- Fe9Co2Pt [P4/mmm]: DFT-HSE06 D(E) averaged from about 0.4 eV below to about 0.4 eV above EF 0.307 states/eV per atom, spin polarization near the Fermi level -29.31 %, largest single-site spin moment (m_max) 3.158 μB
- VCrB2 [Amm2], (001) plane strained biaxially by +0.75%: DFT-PBEsol volume per atom 8.6 Å3/atom
- B-Ta2O5 [C2/c]: DFT-PBEsol formation enthalpy -2.91 eV/atom [measured: Ta2O5 (phase not stated): formation enthalpy = -2090 kJ/mol (298 K)]
- PbCd3S4 [Pm]: mBJ calculated smallest direct gap 2.848 eV
- MgCo2B2 [I4/mmm]: MACE-MPA-0 (machine-learned potential) wavenumber of the lowest-lying optical phonon at the Brillouin zone centre (negative if imaginary) 203.2 cm-1
- VIrRhCo [Pmmm]: DFT-r2SCAN volume per atom 12.7 Å3/atom
- Li3SO4F [P-43m]: DFT-PBEsol wavenumber of the lowest-lying optical phonon at the Brillouin zone centre (negative if imaginary) 72.98 cm-1
- Mg3Cd2ZnO6 [P3m1]: MACE-MPA-0+D3(BJ) (machine-learned potential) bulk modulus K 109 GPa
- LaPt3Ge [P4mm]: PET-OMat-S (machine-learned potential) wavenumber of the lowest-lying optical phonon at the Brillouin zone centre (negative if imaginary) 65.06 cm-1
- CuPt-ordered In2AsSb: LDA (VWN) D(E) averaged from about 0.2 eV below to about 0.2 eV above EF 0.049 states/eV per atom
- FeGaIn [Pmmm], spins ferromagnetic: WC net magnetic moment μ 0.24 Bohr magnetons per atom
- KCaTa2O6 [Fm-3m], keeping the KBaTa2O6 lattice: MACE-MPA-0 (machine-learned potential) bulk modulus K 142 GPa
- Ba2HfNbO6 [Fm-3m], (111) plane strained biaxially by +3%: BLYP D(E) averaged from about 0.2 eV below to about 0.2 eV above EF 0.261 states/eV per atom
- InGa2Sb3As6 [P3m1], keeping the InGa2Al3As6 lattice: DFT-r2SCAN mean NN distance 2.565 Å, mean Sb-site bond distance (CN = 4) 2.687 Å
- Fe3CoN4 [P-43m], (001) plane strained biaxially by +1.5%, remaining dimensions unchanged: LAK D(E) averaged from about 0.2 eV below to about 0.2 eV above EF 0.390 states/eV per atom
- Nb2RuAg3 [P6_3/mmc]: DFT-r2SCAN formation enthalpy 0.51 eV/atom
- HfTa2TiO8 [P2/m], under an applied pressure of 2.5 GPa: DFT-r2SCAN maximum distance from Hf to its first-shell neighbors 2.083 Å, volume strain εV -1.095 %
- Na2TiN2 [P-3m1]: PET-MAD-S 1.6 (machine-learned potential) elastic modulus C44 18.94 GPa, Hill-averaged Poisson ratio 0.203
- Hg8Se3Te5 [P3m1]: DFT-PBEsol volume per atom 32.5 Å3/atom
- Cs2H2SSe [P-1], under an applied pressure of 1.5 GPa: MGGAC hole effective mass mh* harmonically averaged over directions 0.987 m_0
- HgZn2Te3 [Cm], Imm2-ordered: DFT-HSE06 density 6.387 g/cm³, mean NN distance 2.687 Å
- K2AgAuO2 [C2/m]: DFT-HSE06 CBM effective mass 0.73 m_0
- V5Cr3 [P4/mmm]: DFT-r2SCAN volume per atom 12.4 Å3/atom
- Sc2Ir3Pb2 [R3m]: DFT-HSE06 formation enthalpy -0.63 eV/atom
- Mn3WO6 [R-3], ε_[11-20] = -0.5%, uniaxial: DFT-r2SCAN (remark: not the ground state) lattice constant c 10.47 Å, density 6.236 g/cm³, mean NN distance 1.972 Å, d_min(O–first shell) 1.932 Å, maximum distance from O to its first-shell neighbors 2.345 Å, average Poisson strain 0.208 % [measured: unstrained Mn3WO6 (R-3): a = 8.893, c = 10.478 Å (diffraction)]
- BaMnWO6 [P312]: BEEF-vdW net magnetic moment μ 0.33 Bohr magnetons per atom
- C6H4F8N2O6 [P-1], under an applied pressure of 0.5 GPa: rVV10 calculated Eg 4.17 eV
- C3Br3N3 [C2/c]: rVV10 shear modulus (VRH average) 7.54 GPa, aggregate Young's modulus Y (VRH) 19.68 GPa, Hill-averaged Poisson ratio 0.306
- W2Co3Al [P4/mmm]: TPSS (remark: doubtful: it includes the strain energy of another functional's geometry) formation enthalpy -0.18 eV/atom
- Ni5GaP [P4/mmm], (100) plane strained biaxially by -1.6%: DFT-r2SCAN lattice constant c 6.061 Å, density 8.451 g/cm³, mean NN distance 2.278 Å, d_min(P–first shell) 2.183 Å, maximum distance from P to its first-shell neighbors 2.223 Å, (100) out-of-plane strain 1.553 %
- Ca2Ni3CuSiGe [P3m1]: r²SCAN+rVV10 formation enthalpy -0.44 eV/atom
- D022 VPt3 [I4/mmm]: DFT (LDA) net magnetic moment μ 0.12 Bohr magnetons per atom [measured: saturation moment per atom = 0.025 μB (4.2 K, high-field magnetization to 150 kOe)]